At the GGA-PBEsol level, CdAg3 intermetallic (P63/mmc) (-0.75% equibiaxial strain in (0001)) shows a volume of 17.2 Å³/atom. According to HSE, Pd4In3 intermetallic (R-3) (uniaxial strain ε = +1.5% along [1-100]) has a volume of 17.2 Å³/atom. According to r²SCAN, the indium silver antimonide In2AgSb (Amm2) has a volume of 28.6 Å³/atom. At the rVV10 level, zinc sulfide (Cmcm) shows a volume of 19.2 Å³/atom. As measured, ZnS (4-layer polytype, P63mc) has a volume of 19.81 Å³/atom (diffraction). At the GGA-PBEsol level, the yttrium scandium aluminum nitride Y2ScAlN4 (C2/m) (uniaxial strain ε = +2% along [010]) shows a volume of 12.2 Å³/atom. According to rVV10, C16H10ZnN4O2 (P-1) (6 GPa) has a volume of 8.2 Å³/atom. At the HSE level, PbSbSe2I (C2/m) shows a volume of 33.3 Å³/atom. According to rev-vdW-DF2, Mg2Sn3ZnO6 (Pm) has a volume of 16.1 Å³/atom. At the HSEsol level, AgCu3Al6 (P3m1) shows a volume of 15.2 Å³/atom. According to BEEF-vdW, the lanthanum nickel indium silicide La2Ni4InSi3 (P-4m2) (uniaxial strain ε = -3% along [100]) has a volume of 17.3 Å³/atom. According to HSE12s, Nb11V intermetallic (Cmmm) (remark: doubtful: it relaxed to a cell whose proportions differ from the given one's by over 8%) has a volume of 17.5 Å³/atom. At the SevenNet-0 (machine-learned potential) level, Cs2In3I2Br3 (C2/m) (remark: doubtful: it relaxed to a cell whose proportions differ from the given one's by over 8%) shows a volume of 46.2 Å³/atom. At the r²SCAN level, the yttrium gallium chloride YGaCl6 (Fm-3m) shows a volume of 31.0 Å³/atom. According to r²SCAN, Cd3Mg2Se4Te (R3m) has a volume of 29.1 Å³/atom. According to MACE-MPA-0 (machine-learned potential), perovskite magnesium metagermanate (Pnma) has a volume of 9.5 Å³/atom. When MgGeO3 (C2/c) is measured, the volume is 10.88 Å³/atom (293 K, diffraction). According to GGA-PBEsol, NbIr2Al intermetallic (Fm-3m) has a volume of 15.0 Å³/atom. At the GGA-PBEsol level, RhPt2AlGa intermetallic (Cmmm) (+1.2% equibiaxial strain in (100)) shows a volume of 14.6 Å³/atom. According to GGA-PBEsol, the iron cobalt oxide FeCoO4 (Imm2) has a volume of 8.5 Å³/atom. According to HSE, Fe6CSi2 (P-62m) (non-spin-polarized) has a volume of 9.6 Å³/atom. At the r²SCAN level, α-diplatinum silicide shows a volume of 15.4 Å³/atom. When it is measured, the volume is 15.49 Å³/atom (diffraction). According to LDA, SnGe4Si7 (Cm) (-2% equibiaxial strain in (010)) has a volume of 21.1 Å³/atom. At the MACE-MPA-0 (machine-learned potential) level, Re3MoO12 (Pmmm) shows a volume of 13.8 Å³/atom. At the CHGNet 0.3.0 (machine-learned potential) level, the titanium vanadium nitride TiVN2 (C2/m) (uniaxial strain ε = +0.75% along [001]) shows a volume of 9.3 Å³/atom. At the rev-vdW-DF2 level, the copper chromium selenide Cu2CrSe4 (I-42m) (uniaxial strain ε = +2% along [001]) shows a volume of 22.1 Å³/atom.